Computed values

DFT (r2SCAN) gives IrPt2Pd2Ni3Si4 (Pm) a calculated band gap of 0.00 eV. DFT (PBE) gives a (111) thin film of intermetallic MnPt3 (about 9 Å thick, with tantalum in place of the outermost manganese) a calculated band gap of 0.00 eV. hybrid DFT (HSE06) predicts that Al2GaAs3 (aluminum gallium arsenide) (Imm2, no. 44) has a calculated band gap of 2.12 eV. DFT (PBEsol) predicts that the (110) face of intermetallic FeCoPd (I4mm, no. 107) (3.9 Å slab) has a calculated band gap of 0.00 eV. hybrid DFT (HSE06) predicts that the (100) face of rutile GeO2 (P4_2/mnm, no. 136) (11.2 Å slab) has a calculated band gap of 3.55 eV. In the lab, bulk GeO2 (rutile, P42/mnm) shows a band gap of 4.68 eV (10 K, optical absorption). revTPSS gives a sheet of Bi2SbAsS3Te3 a calculated band gap of 0.83 eV. DFT (r2SCAN) predicts that the (010) face of PtNiGe (platinum nickel germanide) (Pmmn, no. 59) (11.0 Å slab) has a calculated band gap of 0.00 eV. PBE+rVV10L predicts that ordered AgAsS1.5Se1.5 (Cm, no. 8) has a calculated band gap of 0.00 eV. rev-vdW-DF2 predicts that the (010) face of Sr3As4 (strontium arsenide) (Fdd2, no. 43) (13.3 Å slab) has a calculated band gap of 0.66 eV. hybrid DFT (HSE06) predicts that the (11-20) face of YScInN3 (yttrium scandium indium nitride) (P3m1, no. 156) (5.0 Å slab) has a calculated band gap of 1.14 eV. rev-vdW-DF2 gives the (111) face of L12 LuPd3 (6.9 Å slab) a calculated band gap of 0.00 eV. As measured, bulk LuPd3 (Pm-3m) has a band gap of 0 eV (a metal, no gap). hybrid DFT (HSE06) predicts that a sheet of Al2TeSe (R3m) (4 layers) has a calculated band gap of 1.67 eV. PBE+D3(BJ) gives a sheet of W3MoSTe7 (Pm) (2 layers) a calculated band gap of 0.00 eV. AM05 gives Ga3Al3AsP5 (Cm, no. 8) a calculated band gap of 1.44 eV. HSE06+D3(BJ) gives the (001) face of CsI (cesium iodide) (Fm-3m, no. 225) (15.6 Å slab) a calculated band gap of 4.82 eV. When bulk CsI (CsCl type, Pm-3m) is measured, the band gap is 6.1 eV (mostly low-temperature values). DFT (PBEsol) gives the (010) face of M'-type YTaO4 (16.3 Å slab) a calculated band gap of 4.07 eV. In experiments on YTaO4 (P2/c), the optical gap is 5.1 eV (at an unstated temperature, from absorption and luminescence, on a powder). DFT (PBE) gives a (001) thin film of ZrSiO4 (about 13 Å thick, with selenium in place of the outermost oxygen) a calculated band gap of 0.43 eV. DFT (r2SCAN) gives ordered MgS0.5Se0.5 (P4/mmm, no. 123) a calculated band gap of 2.82 eV. r²SCAN+rVV10 predicts that a free-standing 2D crystal of InOCl (Pmmn, no. 59) (2 ML) has a calculated band gap of 3.06 eV. rSCAN gives a (110) thin film of WGeSi (~9 Å thick) a calculated band gap of 0.00 eV. HSE06@PBE gives the (110) surface of HfSiO4 (I41/amd) (4.7 Å film) a calculated band gap of 5.68 eV. Experiment gives bulk HfSiO4 (amorphous) a band gap of 6.0 eV. PW91 gives the (100) face of CoNiGeSi (P2_1, no. 4) (9.0 Å slab) a calculated band gap of 0.00 eV. revPBE+D3(BJ) gives a sheet of InGa2AlS6 (Cm) (2 layers) a calculated band gap of 1.04 eV. HSE06@PBE gives Al2Ga4PN5 (P1) a calculated band gap of 2.47 eV. HSE06@PBE predicts that the (100) face of ordered Ge0.5Si0.5O2 (Cmmm, no. 65) (15.2 Å slab) has a calculated band gap of 4.82 eV. DFT (PBE) gives a free-standing 2D crystal of ordered GeTe0.25S0.75 a calculated band gap of 1.19 eV. DFT (PBE) gives the (100) face of LaFeSi (lanthanum iron silicide) (P4/nmm, no. 129) (16.2 Å slab) (remark: doubtful) a calculated band gap of 0.00 eV. DFT (LDA) gives the (001) face of B1 GdN (7.3 Å slab) a calculated band gap of 0.00 eV. In the lab, GdN (Fm-3m) shows a band gap of 0.95 eV (film, 95 nm, optical absorption). PBEsol+D3(BJ) predicts that a free-standing 2D crystal of BiSbSeTe2 (R3m, no. 160) (1 ML) has a calculated band gap of 0.78 eV. HSE06@PBE gives the (11-20) face of ordered Al0.5Ga0.5As (P3m1, no. 156) (16.0 Å slab) a calculated band gap of 1.72 eV. PBE+D3(BJ) predicts that a sheet of Cd2ZnCl6 (C2/m) (2 layers) has a calculated band gap of 3.86 eV. DFT (LDA) gives ordered In0.5Ga0.5S0.5Se0.5 (P-6m2, no. 187) a calculated band gap of 0.41 eV.